Computed values

When Hg3Zn3OTe5 (space group P3m1) is calculated with MACE-MPA-0+D3(BJ) (machine-learned potential), the volume is 29 Å³/atom.

In experiments on PdSe2 (Pbca), the volume is 21.20 Å³/atom (diffraction). When cubic PdSe2 (started as Pbca) is calculated with LDA, the volume is 19 Å³/atom.

We ran PBEsol on HfGa4 (space group Im-3m) and found that its volume is 24 Å³/atom.

Experimentally, unstrained BaBiO3 (C2/m) has a volume of 16.35 Å³/atom (diffraction). We ran r2SCAN on monoclinic BaBiO3 (space group C2/m) (-1% uniaxial strain along [010]) and found that its volume is 16 Å³/atom.

We ran SevenNet-l3i5+D3(BJ) (machine-learned potential) on ordered WS0.5SeTe0.5 (space group P3m1) (P3m1 order with 22% unlike pairs) and found that its volume is 20 Å³/atom.

When Fe3Ni2 (space group P4/mmm) is calculated with PBE, the volume is 11 Å³/atom.

We ran PBEsol on ZrSi3O8 (space group Pm) and found that its volume is 14 Å³/atom.

Experiment gives unstrained Si (Ia-3) a volume of 18.26 Å³/atom (diffraction). We ran PBE on Si-III (+2% biaxial strain in the (001) plane) and found that its volume is 19 Å³/atom.

We ran SevenNet-0 (machine-learned potential) on Ba4HfSn3O12 (space group Im-3m) and found that its volume is 15 Å³/atom.

When unstrained NiS (R3m) is measured, the volume is 14.02 Å³/atom (diffraction). When NiS (space group Fm-3m) (-0.5% biaxial strain in the (001) plane) is calculated with r2SCAN, the volume is 13 Å³/atom.

When LaAlO3 (Pm-3m) is measured, the volume is 11.08 Å³/atom (diffraction). We ran LAK on cubic LaAlO3 (space group Pm-3m) and found that its volume is 11 Å³/atom.

When ZrSiO4 (I41/amd) is measured, the volume is 10.93 Å³/atom (diffraction). We ran PBEsol on ZrSiO4 (space group Fmmm) and found that its volume is 24 Å³/atom.

We ran PBE+U on CaMn2Si2O8 (space group P1) and found that its volume is 13 Å³/atom.

We ran PET-OMat-S (machine-learned potential) on TiPt2NiSi4 (space group Pm) (-1% uniaxial strain along [010]) and found that its volume is 15 Å³/atom.

Experiment gives InBO3 (R-3c) a volume of 10.36 Å³/atom (296 K, diffraction). When calcite-type InBO3 (space group R-3c) is calculated with PBEsol, the volume is 10 Å³/atom.

We ran r2SCAN on YIn3N4 (space group Pm-3m) and found that its volume is 13 Å³/atom.